{"compound": "CN3TiW3", "space_group": "No. 187", "method": "BEEF-vdW", "enthalpy of formation [eV per atom]": -0.59}
{"compound": "CdSnGe2O6", "space_group": "R3", "method": "LDA", "remark": "doubtful: it relaxed to a cell whose proportions differ from the given one's by over 8%", "enthalpy of formation [eV per atom]": -1.75}
{"compound": "Mg2SSe4TeZn4", "space_group": "No. 12", "method": "LDA", "enthalpy of formation [eV per atom]": -0.63}
{"compound": "BaPt2ScZn", "space_group": "No. 119", "method": "r2SCAN", "enthalpy of formation [eV per atom]": -0.92}
{"compound": "Cu2IrZn3Zr3", "space_group": "No. 189", "method": "r2SCAN+rVV10", "enthalpy of formation [eV per atom]": -0.37}
{"compound": "KLaPbSeTe2", "space_group": "No. 63", "method": "MACE-MPA-0 (machine-learned potential)", "enthalpy of formation [eV per atom]": -1.07}
{"compound": "AlIr", "space_group": "No. 123", "method": "OFR2", "enthalpy of formation [eV per atom]": -0.96, "experiment": "AlIr (Pm-3m): formation enthalpy -185.5 kJ/mol (powder, direct synthesis calorimetry)"}
{"compound": "LiTlGeF6", "space_group": "P312", "method": "r2SCAN", "enthalpy of formation [eV per atom]": -2.70}
{"compound": "Sn2WMoS8", "space_group": "P3m1", "method": "HSE06", "remark": "doubtful: it includes the strain energy of another functional's geometry", "enthalpy of formation [eV per atom]": -0.37}
{"compound": "Hf2MoN3", "space_group": "No. 71", "method": "PBEsol", "enthalpy of formation [eV per atom]": -1.38}
{"compound": "Al2CS", "space_group": "No. 115", "method": "MACE-MPA-0 (machine-learned potential)", "enthalpy of formation [eV per atom]": -0.60}
{"compound": "AgAlGaNi", "space_group": "No. 99", "method": "SevenNet-l3i5 (machine-learned potential)", "enthalpy of formation [eV per atom]": -0.32}